Computed values

| crystal | space group | system | functional | theoretical energy gap [eV] | observed |
|---|---|---|---|---|---|
| α-CsPbI3 | Pm-3m | - | WC | 1.3 | - |
| CdCu2SiSe4 | I-4 | uniaxial strain ε = +1% along [001] | DFT-PBEsol | 0.4 | - |
| ZrSi3O8 | Fmm2 | -3% strain along [001], no Poisson relaxation | HSE06@PBE | 6.6 | - |
| Zn2BNbAs4 | I-4 | - | DFT (LDA) | 0.0 | - |
| Ba2CoWO6 | Fm-3m | -0.75% biaxial strain in the (001) plane | r²SCAN+rVV10 | 0.0 | unstrained Ba2CoWO6 (Fm-3m): optical gap 2.6 eV (single crystal, surface photovoltage at room temperature) |
| tetragonal barium titanate | P4mm | - | DFT-r2SCAN | 2.2 | band gap 3.26 eV (tetragonal, 298 K) |
| ordered W0.2Mo0.8S2 | Cm | +3% (100) biaxial strain | DFT (LDA) | 0.7 | W0.2Mo0.8S2 (alloy, P63/mmc): optical gap 1.82 eV (monolayer, PL emission energy, photoluminescence) |
| SiC | P-6m2 | - | rVV10 | 0.0 | SiC (phase not stated): band gap 2.86 eV (298 K, one of two polymorphs) |
| zincblende aluminum antimonide | - | +1.6% (001) biaxial strain | PBE0@PBE | 2.1 | unstrained AlSb (F-43m): band gap 1.68 eV (27 K) |
| stishovite (SiO2) | P42/mnm | at 8 GPa | DFT (LDA) | 6.1 | SiO2 (P42/mnm) at ambient pressure: optical gap 8.75 eV (single crystal, 290 K, optical absorption threshold) |
| SrLaAlO4 | I4mm | - | DFT-PBEsol | 3.0 | - |
| Mo6WC7 | P-6m2 | under an applied pressure of 6 GPa | DFT-PBEsol | 0.0 | - |
| AlGa3In2N6 | Cm | - | HSE06@PBE | 2.1 | - |
| ordered Ga0.4Al0.6P | I-4m2 | under an applied pressure of 6 GPa | BLYP+D3(BJ) | 1.7 | - |
| CaIn2C2 | P2/m | - | WC | 0.0 | - |
| ordered H2Mg0.5Zn0.5O2 | C2/m | +1.5% strain along [010], no Poisson relaxation | HSE06@PBE | 4.9 | - |
| Mg3B2Se6 | Pnnm | - | HSE06@PBE | 2.2 | - |
| RbAuO2 | Cmcm | on the lattice of CsAuO2 | HSE06@PBE | 3.3 | - |
| CrTiCSi | R3m | uniaxial strain ε = -4.5% along [0001] | DFT-PBEsol | 0.0 | - |
| Sn4HfS10 | P-3m1 | - | DFT (LDA) | 0.9 | - |
| CrF3 (chromium(III) fluoride) | R-3c | +3.6% (0001) biaxial strain | DFT-PBE | 1.1 | - |
| MgGeTe3 | Pm | +2.4% (001) biaxial strain | PBE0 | 1.4 | - |
| ordered MoS0.75SeTe0.25 | P3m1 | - | HSE03 | 0.6 | - |
| AlBSb2 | - | freestanding sheet | PBE+D3(BJ) | 0.7 | - |